- Sr2AgGa in Amm2: HSE06 atomic volume 33 A^3/atom
- Ba2ZnO3 in Immm: HSE06 D_calc 6.126 g/cm³, ⟨dNN⟩ 2.235 Å, unit-cell edge length a 3.724 Å, b lattice parameter 4.276 Å, c 13.21 Å, Ba-site bond length averaged over the 7 nearest neighbours 2.775 Å
- strontium magnesium cobalt oxide Sr3MgCo2O6 in C2: PBEsol (remark: not the ground state) largest normal-mode wavenumber at the simulation cell's Brillouin-zone center 641.7 cm⁻¹, largest local magnetic moment (spin contribution) 2.252 μ_B, energy relative to the composition-weighted average of SrMgO2 and SrCoO2 in their P3121 forms 30.18 meV atom⁻¹
- ordered PtBr2.5Cl0.5I in Cm: rVV10 average distance from Cl to the nearest atom 2.489 Å, average distance from Br to the nearest atom 2.552 Å
- Ta-Nb-Co-Mo compound TaNb2Co2Mo in Cmmm: HSE06 lowest ω_opt(Γ) (< 0 if imaginary) 67.25 cm⁻¹
- TiSe2I2 in C2/m: DSH theoretical minimum vertical band gap 2.126 eV
- As2S2Se in R-3m: TASK hole conductivity effective mass (directional harmonic mean) 0.561 m_e
- Lu2BiSbO6 in R3: SCAN0 theoretical minimum vertical band gap 5.187 eV
- ordered Mg0.5Zn0.5O in R-3m: HSE06 theoretical minimum vertical band gap 4.061 eV [measured: Mg0.5Zn0.5O (alloy, P63mc): band gap = 4.5 eV (film)]
- ordered Cd0.5Hg0.25Zn0.25Se in P-4m2: AM05 (remark: doubtful: it includes the strain energy of another functional's geometry) formation energy from the elements -0.5 eV atom⁻¹
- lanthanum nickel antimonide LaNiSb2 in P4/nmm, -0.5% biaxial strain in the (110) plane: SevenNet-0 (machine-learned potential) atomic volume 24 A^3/atom
- Pd-Pt-Al compound Pd2PtAl in P4/mmm: LDA (remark: without LO-TO splitting) top zone-centre optical mode 345 cm⁻¹
- ordered In0.5Al0.5N in R-3m, +1.2% biaxial strain in the (0001) plane: r2SCAN atomic volume 11 A^3/atom
- HfRhBi in F-43m: N12 hole conductivity effective mass (directional harmonic mean) 0.237 m_e, Hill shear modulus 57.72 GPa, VRH Young's modulus 151.8 GPa, C11 216.0 GPa, C12 96.66 GPa
- Ra2Be4AsP3 in Amm2: HSE06 theoretical minimum vertical band gap 1.124 eV
- Ta-W-Al compound Ta4W3Al in Pmmm: WC electronic DOS in a window of about ±0.2 eV centered on the Fermi energy 0.537 states/eV per atom